compound  space group  system  theory  result  experiment
IrMo  P4/mmm, tetragonal  -  DFT (r2SCAN)  a 2.751 angstrom; c lattice constant 3.898 angstrom; crystallographic density D_x 16.22 g cm⁻³; mean nearest-neighbor separation 2.751 angstrom; average nearest-neighbor distance around Ir (CN = 12) 2.753 angstrom  -
ordered ZnS₀.₂₅Se₀.₇₅  P4̄m2, tetragonal  -  DFT (r2SCAN)  a 3.959 angstrom; c lattice constant 11.18 angstrom; crystallographic density D_x 5.027 g cm⁻³; mean nearest-neighbor separation 2.413 angstrom  -
GaPdHf₄  I422, tetragonal  -  DFT (r2SCAN)  a 6.671 angstrom; c lattice constant 5.269 angstrom; crystallographic density D_x 12.61 g cm⁻³; mean nearest-neighbor separation 2.775 angstrom  -
D023 InPd₃  -  [001] axis strained uniaxially by +2%  DFT (r2SCAN)  a 4.052 angstrom; c lattice constant 15.61 angstrom; crystallographic density D_x 11.25 g cm⁻³; mean nearest-neighbor separation 2.805 angstrom; shortest In nearest-neighbour distance 2.811 angstrom; longest In bond length in the first coordination shell 2.865 angstrom  -
KIn2ClBr2  I4/mmm  -  DFT (r2SCAN)  a 4.616 angstrom; c lattice constant 19.69 angstrom; crystallographic density D_x 3.673 g cm⁻³; mean nearest-neighbor separation 3.219 angstrom  -
Al3PAs2  I-4m2  at 1 GPa  DFT (r2SCAN)  a 3.951 angstrom; c lattice constant 16.74 angstrom; crystallographic density D_x 3.327 g cm⁻³; mean nearest-neighbor separation 2.409 angstrom; shortest P nearest-neighbour distance 2.382 angstrom; longest P bond length in the first coordination shell 2.382 angstrom  -
InGa2AlAs4  P-42m  -  DFT (r2SCAN)  a 5.774 angstrom; c lattice constant 5.790 angstrom; crystallographic density D_x 4.997 g cm⁻³; mean nearest-neighbor separation 2.486 angstrom  -
Ta3Tl  P4/mmm  at 3 GPa  DFT (r2SCAN)  a 3.433 angstrom; c lattice constant 6.319 angstrom; crystallographic density D_x 16.66 g cm⁻³; mean nearest-neighbor separation 2.864 angstrom; shortest Tl nearest-neighbour distance 2.966 angstrom; longest Tl bond length in the first coordination shell 3.433 angstrom  -
Al₂B₅N₆P  R3m, rhombohedral  +1.5% (0001) biaxial strain  DFT (r2SCAN)  a 2.868 angstrom; c lattice constant 48.44 angstrom; crystallographic density D_x 3.220 g cm⁻³; mean nearest-neighbor separation 1.638 angstrom; shortest P nearest-neighbour distance 1.837 angstrom; longest P bond length in the first coordination shell 1.955 angstrom  -
Ge6SiC  R3m  -0.5% uniaxial strain along [0001]  DFT (r2SCAN)  a 3.824 angstrom; c lattice constant 37.22 angstrom; crystallographic density D_x 5.029 g cm⁻³; mean nearest-neighbor separation 2.244 angstrom; shortest Si nearest-neighbour distance 1.885 angstrom; longest Si bond length in the first coordination shell 1.885 angstrom  -
wolframite-type gallium orthotantalate  -  +2.4% (001) biaxial strain  hybrid DFT (HSE06)  a 4.706 angstrom; lattice parameter b 5.706 angstrom; c lattice constant 4.870 angstrom; crystallographic density D_x 7.991 g cm⁻³; mean nearest-neighbor separation 1.933 angstrom; shortest Ta nearest-neighbour distance 1.906 angstrom  GaTaO4 (P2/c): a = 4.592, b = 5.569, c = 4.965 Å (powder, Rietveld refinement, on the paper's own axes)
β-ZrBaP₂O₈  -  -  hybrid DFT (HSE06)  a 5.273 angstrom; c lattice constant 7.603 angstrom; crystallographic density D_x 3.795 g cm⁻³; mean nearest-neighbor separation 1.691 angstrom  -
delafossite CuScO₂  R3̄m, rhombohedral  [0001] axis strained uniaxially by -1.2%  DFT (r2SCAN)  a 3.238 angstrom; c lattice constant 16.89 angstrom; crystallographic density D_x 4.563 g cm⁻³; mean nearest-neighbor separation 1.891 angstrom; shortest Sc nearest-neighbour distance 2.120 angstrom; longest Sc bond length in the first coordination shell 2.120 angstrom  unstrained CuScO2 (R-3m): a = 3.216, c = 17.089 Å (diffraction)
SnSi₅  Imm2, orthorhombic  -  DFT (r2SCAN)  a 3.966 angstrom; lattice parameter b 11.91 angstrom; c lattice constant 5.636 angstrom; crystallographic density D_x 3.233 g cm⁻³; mean nearest-neighbor separation 2.387 angstrom  -
AlGaNAs  P222₁, orthorhombic  -1% (010) biaxial strain  DFT (r2SCAN)  a 4.979 angstrom; lattice parameter b 5.096 angstrom; c lattice constant 5.014 angstrom; crystallographic density D_x 4.846 g cm⁻³; mean nearest-neighbor separation 2.090 angstrom; shortest Ga nearest-neighbour distance 2.087 angstrom  -
AlNi₆Zr  P4/mmm, tetragonal  -3% (110) biaxial strain  DFT (r2SCAN)  a 3.664 angstrom; c lattice constant 6.860 angstrom; crystallographic density D_x 8.495 g cm⁻³; mean nearest-neighbor separation 2.453 angstrom; shortest Ni nearest-neighbour distance 2.433 angstrom; longest Ni bond length in the first coordination shell 2.667 angstrom  -